DFT results

## Ta2NbSi2C5 (P3m1, no. 156)
DFT-r2SCAN results
remark: without LO-TO splitting
highest-frequency Γ mode without LO–TO splitting: 781 cm^-1

## B5N3PAs (Imm2, no. 44), +2.25% shear deformation between [001] and [100]
DFT-r2SCAN results
remark: without LO-TO splitting
highest-frequency Γ mode without LO–TO splitting: 1042 cm^-1

## lithium peroxide (P42/mnm, no. 136), -0.8% strain applied along the [100] axis
DFT-PBEsol results
remark: without LO-TO splitting
highest-frequency Γ mode without LO–TO splitting: 880 cm^-1
lab value: unstrained LiO (P63/mmc): highest zone-centre phonon 788 cm⁻¹ (powder, Raman)

## CdHg4SeTe4 (R3m, no. 160), (11-20) plane strained biaxially by +4.5%, remaining dimensions unchanged
Stillinger-Weber (force field) results
remark: without LO-TO splitting
highest-frequency Γ mode without LO–TO splitting: 203 cm^-1

## KSe8 (I-4m2, no. 119)
SevenNet-0 (machine-learned potential) results
remark: without LO-TO splitting
highest-frequency Γ mode without LO–TO splitting: 236 cm^-1

## Ga2AlN2As (P3m1), on the lattice of Ga2AlN2P
DFT-r2SCAN results
remark: without LO-TO splitting
highest-frequency Γ mode without LO–TO splitting: 743 cm^-1

## B2PAs (P-4m2), +1.5% biaxial strain in the (100) plane
DFT-r2SCAN results
remark: without LO-TO splitting
highest-frequency Γ mode without LO–TO splitting: 752 cm^-1

## 3R-TaSe2 (R3m), +3% shear strain between [1-100] and [11-20]
r2SCAN+D3(BJ) results
remark: without LO-TO splitting
highest-frequency Γ mode without LO–TO splitting: 255 cm^-1

## Pd3Al (Pm-3m, no. 221), using the Pd3In cell parameters
DFT-r2SCAN results
remark: without LO-TO splitting
highest-frequency Γ mode without LO–TO splitting: 178 cm^-1

## Cd3ZnSe3Te (Pm, no. 6), biaxially strained by -2.4% in the (010) plane
DFT-PBEsol results
remark: without LO-TO splitting
highest-frequency Γ mode without LO–TO splitting: 224 cm^-1

## Be2CdSSe2 (Cmc21), on the lattice of Be2ZnSSe2
PBE0 results
remark: without LO-TO splitting
highest-frequency Γ mode without LO–TO splitting: 596 cm^-1

## LaHfCu2 (P4/mmm, no. 123), using the LaHfRh2 cell parameters
PET-OMat-S (machine-learned potential) results
remark: without LO-TO splitting
highest-frequency Γ mode without LO–TO splitting: 146 cm^-1